Computed values

GGA-PBEsol gives LaSi₂TaO₈ (I-4m2, #119) a formation energy from the elements of -2.91 eV atom⁻¹. As measured, unstrained GaBO3 (R-3c) has a volume of 8.53 Å³/atom (100 K, diffraction). GGA-PBE predicts that calcite-type gallium borate (R-3c, #167) (+1.5% (0001) biaxial strain) has a volume per atom of 9.1 Å3/atom. DFT-LDA gives PbCdTe₂ (P-6m2, #187) an electronic density of states near the Fermi level (within about 0.2 eV) of 0.291 states/eV per atom. Experiment gives ZrSi (Cmcm) a volume of 17.49 Å³/atom (diffraction). GGA-PBEsol gives ZrSi (F-43m) a volume per atom of 27.2 Å3/atom.